DFT results

crystal  space group  method  result  expt.
Na3AsS3  P213  r2SCAN meta-GGA  maximum electromechanical coupling coefficient k_t² 0.3 %; maximum longitudinal piezoelectric coefficient d33 3.6 pC/N; maximum longitudinal piezoelectric constant e33 0.11 C m⁻²; maximum e31,f 0.10 C m⁻²; largest g33 over all crystal orientations 40.9 mV m/N; (e31,f²/ε)_max 0.1 GPa  -
ZnMoO4 (zinc molybdenum oxide)  P2/c, monoclinic  r2SCAN meta-GGA  high-frequency dielectric constant 5.46; lowest zone-center optical phonon frequency 91 1/cm; max. Gamma-point phonon frequency (incl. LO/TO splitting) 899 1/cm; mean infrared-active phonon frequency 192 1/cm  -
Mg(SCN)2  Pm  HSE06, on the structure from r2SCAN  ε∞ (HSE06) 3.29  -
spinel MgSc2Se4  Fd-3m  HSE06 hybrid DFT  volume per atom 24.9 A^3/atom  -
Pb3(CN2)S2  C2/m, monoclinic  r2SCAN+rVV10  εs 66.3  -
Bi2SnI2  R-3m, rhombohedral  vdW-DF3-opt2  net magnetic moment μ 0.00 Bohr magnetons per atom  -
CaPtSn  Pnma, orthorhombic  r2SCAN+rVV10  density ρ 8.87 g/cm³; energy above the convex hull of competing phases -84 meV atom⁻¹; cohesive energy 4.93 eV atom⁻¹; density of states at the Fermi energy 0.38 per eV per atom  -
NaAlF4  C2  r2SCAN meta-GGA  net magnetic moment μ 0.00 Bohr magnetons per atom  -
Li3SbS3 (lithium thioantimonate(III))  R3m, rhombohedral  r2SCAN+rVV10  net magnetic moment μ 0.00 Bohr magnetons per atom  -
LiMg2In3  Pmma  r2SCAN, from the optical spectrum  Drude plasma frequency 6.40 eV  -
Li2IrIn  F-43m, cubic  DFT (PBEsol)  volume per atom 15.1 A^3/atom  Li2IrIn (Fm-3m): volume = 17.01 Å³/atom (diffraction)
NaBaPtH5  Imm2, orthorhombic  r2SCAN meta-GGA  high-frequency dielectric constant 4.66; lowest zone-center optical phonon frequency 72 1/cm; max. Gamma-point phonon frequency (incl. LO/TO splitting) 2066 1/cm; mean infrared-active phonon frequency 95 1/cm  -
ordered K0.5Na0.5TlCl3  R3, rhombohedral  a fit to the RPA's screening (on r2SCAN's bands)  inverse screening length 1.22 Å⁻¹  -
Cs2PtCl3F3  R3m, rhombohedral  r2SCAN+rVV10  density ρ 4.47 g/cm³; energy above the convex hull of competing phases 49 meV atom⁻¹; cohesive energy 3.55 eV atom⁻¹  -
L12 ZrPt3  Pm-3m, cubic  r2SCAN meta-GGA  formation energy from the elements -1.10 eV atom⁻¹  ZrPt3 (P63/mmc): formation enthalpy = -552 kJ/mol (298 K)
CaSnO3  Pnma  HSE06 hybrid DFT  calculated Eg^dir 4.29 eV  -